compound; symmetry; system; theory; remark; result; experimental value
LiCuF2; R-3m; -; DFT-PBEsol; -; "lowest optical phonon at the zone centre (negative if imaginary) 143.0 cm⁻¹; mean lattice thermal conductivity at 300 K 8.175 W/(m K); lattice thermal conductivity across the c axis at 300 K 5.650 W/(m K); lattice thermal conductivity along the c axis at 300 K 13.22 W/(m K); mean lattice thermal conductivity at 300 K with a single isotope of each element 8.210 W/(m K)"; -
RbKMg2P2; P4mm; -; DFT-HSE06; -; calculated smallest direct gap 2.425 eV; -
TiV2O4; Imma; -; MACE-MPA-0 (machine-learned potential); doubtful; bulk modulus 168 GPa; -
Mg3Ru; P6_3/mmc; -; DFT-PBEsol; -; volume 17.2 Å³ per atom; -
CsRbHCl; R3m; -0.8% isotropic strain within the (0001) plane; DFT-HSE06; -; "lattice constant a 4.590 Å; lattice constant c 23.05 Å; density 3.018 g/cm³; mean distance to the nearest neighbour 3.199 Å; shortest distance from Rb to its first shell of neighbours 3.136 Å; longest distance from Rb to its first shell of neighbours 3.295 Å"; -
ordered Ca2LaAl0.5In0.5O; I4/mmm; -; DFT-r2SCAN; without LO-TO splitting; highest zone-center phonon frequency 323 cm⁻¹; -
delafossite PdCoO2; R-3m; +2.4% biaxial strain in the (0001) plane; DFT-r2SCAN; -; "density of states within about 0.2 eV of the Fermi level 0.129 states/eV per atom; energy relative to the unstrained cell 14.40 meV/atom; mean in-plane stress, positive in tension 8.981 GPa"; -
PtSi; C2/m; -; DFT-r2SCAN; -; "density of states within about 0.2 eV of the Fermi level 0.277 states/eV per atom; mean Fermi velocity 11.12 10⁵ m/s; shear modulus (Hill average) 34.19 GPa; Young's modulus (Hill average) 96.21 GPa; Poisson's ratio (Hill average) 0.407; longitudinal speed of sound in a polycrystal 4.364 km/s"; -
TiNbCu2Si4; P4mm; -; DFT-HSE06; -; density of states within about 0.2 eV of the Fermi level 0.156 states/eV per atom; -
ZnGeO3; Amm2; uniaxial [010] strain of +3%; DFT-r2SCAN; -; "energy relative to the unstrained cell 8.182 meV/atom; uniaxial stress, positive in tension 6.229 GPa"; -
LaBiO2S; P2_1/m; -; r²SCAN+D4; -; "hole mass (harmonic mean over directions) 1.311 m_e; highest zone-centre vibration of the computed cell 460.5 cm⁻¹"; -
Ca3Al2Te6; R3; -; DFT-r2SCAN; -; volume 38.4 Å³ per atom; -
ordered Mg0.25Cd0.5Zn0.25O; R3m; under +3.6% shear between [0001] and [11-20]; DFT-HSE06; -; calculated band gap 1.53 eV; -
Sc6NiRu2Ir3; C2/m; +2% uniaxial strain along [010]; DFT-HSE06; -; volume 16.4 Å³ per atom; -
Lu3Y2GaN6; P-6m2; -; DFT-PBEsol; -; "hole mass (harmonic mean over directions) 0.290 m_e; shear modulus (Hill average) 52.84 GPa; Young's modulus (Hill average) 141.3 GPa; elastic constant C11 185.7 GPa; elastic constant C12 148.6 GPa"; -
Ba3SiO5; I4/mcm; -; r²SCAN+D3(BJ); -; formation energy -3.22 eV per atom; -
BaSn3Te4; Pm-3m; -; MS-PBEl; doubtful: it includes the strain energy of another functional's geometry; energy of mixing from SnTe and BaTe in the Fm-3m structure 93.64 meV/atom; -
Nb5Cr; Cmmm; (010) in-plane biaxial strain of -3.6%, no out-of-plane cell relaxation; DFT-r2SCAN; doubtful: the average over energy may be far from the value at the Fermi level itself, and can even change the other way; density of states within about 0.2 eV of the Fermi level 1.172 states/eV per atom; -
ordered CdSnSe0.5Te1.5; R3m; -; MACE-MPA-0 (machine-learned potential); -; formation energy -0.35 eV per atom; -
delta-AuSn; P63/mmc; +0.5% uniaxial strain along [0001]; DFT-r2SCAN; -; "lattice constant a 4.352 Å; lattice constant c 5.609 Å; density 11.39 g/cm³; mean distance to the nearest neighbour 2.841 Å; shortest distance from Au to its first shell of neighbours 2.805 Å; longest distance from Au to its first shell of neighbours 2.878 Å"; "unstrained AuSn (NiAs type, P63/mmc): a = 4.32 Å; unstrained AuSn (δ, P63/mmc): density 11700 kg/m³"
YIn2ScN4; Pm; -; DFT-PBEsol; -; volume 15.6 Å³ per atom; -
BN; F-43m; -; SCAN+rVV10; -; volume 5.9 Å³ per atom; volume 5.91 Å³/atom (diffraction)
Co2Ni4AlGe5; I4/mmm; -; PET-OMat-S (machine-learned potential); without LO-TO splitting; highest zone-center phonon frequency 287 cm⁻¹; -
NbMo5Ir2; P-4m2; -; MACE-MPA-0 (machine-learned potential); -; formation energy -0.17 eV per atom; -
Cd3SnSe4; I-42m; -; mBEEF; doubtful; mean electron effective mass 0.82 electron masses; -
Ni8Ga; I4/mmm; -; r²SCAN+rVV10; -; formation energy -0.10 eV per atom; -
Ca6ZrSe8; Fm-3m; +2.4% isotropic strain within the (111) plane; PET-OMat-S (machine-learned potential); -; "energy relative to the unstrained cell 7.631 meV/atom; mean in-plane stress, positive in tension 1.800 GPa"; -
MgCd5Te6; C222; under +3% shear between [010] and [001]; DFT-HSE06; without LO-TO splitting; highest zone-center phonon frequency 248 cm⁻¹; -
Cd4S3Se; I4/mmm; +2% uniaxial strain along [100], other dimensions held; HISS; -; "calculated smallest direct gap 2.074 eV; energy relative to the unstrained cell 3.200 meV/atom; uniaxial stress, positive in tension 2.370 GPa"; -
ordered MgSi0.75Ge0.25N2; P1; uniaxial [010] strain of -1.2%; DFT-r2SCAN; -; "energy relative to the unstrained cell 1.212 meV/atom; uniaxial stress, positive in tension -2.953 GPa"; -
CaNbO3; I4/mcm; -; DFT-HSE06; -; "density of states within about 0.4 eV of the Fermi level 0.251 states/eV per atom; highest zone-centre vibration of the computed cell 733.7 cm⁻¹"; -
Mo2IrRh; P4/mmm; -; DFT-PBEsol; -; elastic Debye temperature 491.9 K; -